| crystal | space group | theory | result | observed |
|---|---|---|---|---|
| SbB2O4F | P32 | r2SCAN | pressure derivative of the band gap 12.8 meV/GPa; calculated band-gap deformation potential dE_g/d ln V -0.98 eV; calculated aV (lowest direct gap) -0.98 eV; bulk modulus 76.5 GPa | - |
| Y2AgAuO4 | P-6m2 | r2SCAN | pressure derivative of the band gap 12.3 meV/GPa; calculated band-gap deformation potential dE_g/d ln V -1.44 eV; bulk modulus 117 GPa | - |
| Hf2N2S | P-3m1 | r2SCAN | pressure derivative of the band gap 0.7 meV/GPa; calculated band-gap deformation potential dE_g/d ln V -0.13 eV; calculated aV (lowest direct gap) -0.90 eV; bulk modulus 177 GPa | - |
| Ba2Sn3O8 | C2/m | r2SCAN | pressure derivative of the band gap 41.7 meV/GPa; calculated band-gap deformation potential dE_g/d ln V -4.36 eV; calculated aV (lowest direct gap) -6.10 eV; bulk modulus 104 GPa | - |
| astrakhanite (Na2Mg(SO4)2·4H2O) | - | r2SCAN | pressure derivative of the band gap 127 meV/GPa; calculated band-gap deformation potential dE_g/d ln V -4.74 eV; calculated aV (lowest direct gap) -4.70 eV; bulk modulus 37.4 GPa | bulk modulus = 36 GPa (by x-ray diffraction under pressure, on a single crystal) |
| LaAg3(CN)6·3H2O | P63/mcm | r2SCAN+rVV10 | pressure derivative of the band gap -186 meV/GPa; calculated band-gap deformation potential dE_g/d ln V 4.28 eV; calculated aV (lowest direct gap) 4.28 eV; bulk modulus 23.0 GPa | - |
| LaCuMgFeO6 | Pc | r2SCAN+U | pressure derivative of the band gap -51.6 meV/GPa; calculated band-gap deformation potential dE_g/d ln V 5.75 eV; calculated aV (lowest direct gap) 5.75 eV; d(log moment)/d(log volume) -0.20; bulk modulus 111 GPa | - |
| BaSc2(SeO3)4 | P-1 | r2SCAN | pressure derivative of the band gap 17.3 meV/GPa; calculated band-gap deformation potential dE_g/d ln V -0.65 eV; calculated aV (lowest direct gap) 1.08 eV; bulk modulus 37.4 GPa | - |
| cubic double perovskite strontium magnesium tungstate | - | r2SCAN | pressure derivative of the band gap 8.5 meV/GPa; calculated band-gap deformation potential dE_g/d ln V -1.24 eV; calculated aV (lowest direct gap) -1.38 eV; bulk modulus 146 GPa | - |
| Sr6Al7O16F | I-42d | r2SCAN | pressure derivative of the band gap 19.5 meV/GPa; calculated band-gap deformation potential dE_g/d ln V -2.08 eV; calculated aV (lowest direct gap) -2.08 eV; bulk modulus 106 GPa | - |
| FrPaCl6 | R-3m | r2SCAN+rVV10 | pressure derivative of the band gap -30.1 meV/GPa; calculated band-gap deformation potential dE_g/d ln V 0.38 eV; calculated aV (lowest direct gap) 0.38 eV; bulk modulus 12.7 GPa | - |
| Sr3Al2As4 | Pnnm | r2SCAN+rVV10 | pressure derivative of the band gap -12.2 meV/GPa; calculated band-gap deformation potential dE_g/d ln V 0.54 eV; calculated aV (lowest direct gap) 0.54 eV; bulk modulus 44.3 GPa | - |
| Ba3CaRhO6 | R-3c | r2SCAN | pressure derivative of the band gap -9.1 meV/GPa; calculated band-gap deformation potential dE_g/d ln V 0.94 eV; calculated aV (lowest direct gap) 0.86 eV; d(log moment)/d(log volume) 0.14; bulk modulus 103 GPa | - |
| TlCrS2 | R3m | r2SCAN | pressure derivative of the band gap -27.9 meV/GPa; calculated band-gap deformation potential dE_g/d ln V 1.78 eV; calculated aV (lowest direct gap) 0.78 eV; d(log moment)/d(log volume) 0.35; bulk modulus 63.9 GPa | - |
| GeAsP | C2 | r2SCAN+rVV10 | pressure derivative of the band gap 0.6 meV/GPa; calculated band-gap deformation potential dE_g/d ln V -0.01 eV; calculated aV (lowest direct gap) 0.90 eV; bulk modulus 22.2 GPa | - |
| cubic barium difluoride | Fm-3m | r2SCAN | pressure derivative of the band gap 69.6 meV/GPa; calculated band-gap deformation potential dE_g/d ln V -4.25 eV; calculated aV (lowest direct gap) -4.89 eV; bulk modulus 61.1 GPa | bulk modulus = 57 GPa |
| CaAgTi(PO4)3 | R3c | r2SCAN | pressure derivative of the band gap 12.7 meV/GPa; calculated band-gap deformation potential dE_g/d ln V -1.41 eV; calculated aV (lowest direct gap) -1.41 eV; d(log moment)/d(log volume) -0.24; bulk modulus 112 GPa | - |
| Ca3PbH2 | Cmcm | r2SCAN | pressure derivative of the band gap -6.2 meV/GPa; calculated band-gap deformation potential dE_g/d ln V 0.23 eV; calculated aV (lowest direct gap) 0.23 eV; bulk modulus 36.1 GPa | - |
| CuInGeSe4 | I-4 | r2SCAN+rVV10 | pressure derivative of the band gap 18.1 meV/GPa; calculated band-gap deformation potential dE_g/d ln V -0.72 eV; calculated aV (lowest direct gap) -0.72 eV; bulk modulus 40.0 GPa | - |
| GaMoF6 | R-3 | r2SCAN+U | pressure derivative of the band gap 109 meV/GPa; calculated band-gap deformation potential dE_g/d ln V -3.35 eV; calculated aV (lowest direct gap) -3.35 eV; d(log moment)/d(log volume) 0.00; bulk modulus 30.7 GPa | - |
| KVO(PO4) | P212121 | r2SCAN+U | pressure derivative of the band gap 9.7 meV/GPa; calculated band-gap deformation potential dE_g/d ln V -0.38 eV; calculated aV (lowest direct gap) -0.38 eV; d(log moment)/d(log volume) 0.07; bulk modulus 39.2 GPa | - |
| Sr4Si2O7F2 | P21/c | r2SCAN | pressure derivative of the band gap 60.6 meV/GPa; calculated band-gap deformation potential dE_g/d ln V -4.74 eV; bulk modulus 78.3 GPa | - |
| C8H5FeNO2S | P21/m | r2SCAN+rVV10 | pressure derivative of the band gap 32.7 meV/GPa; calculated band-gap deformation potential dE_g/d ln V -0.39 eV; calculated aV (lowest direct gap) -0.40 eV; bulk modulus 12.0 GPa | - |
| SrAu2S2 | I41/amd | r2SCAN+rVV10 | pressure derivative of the band gap -90.4 meV/GPa; calculated band-gap deformation potential dE_g/d ln V 3.93 eV; calculated aV (lowest direct gap) 4.71 eV; bulk modulus 43.4 GPa | - |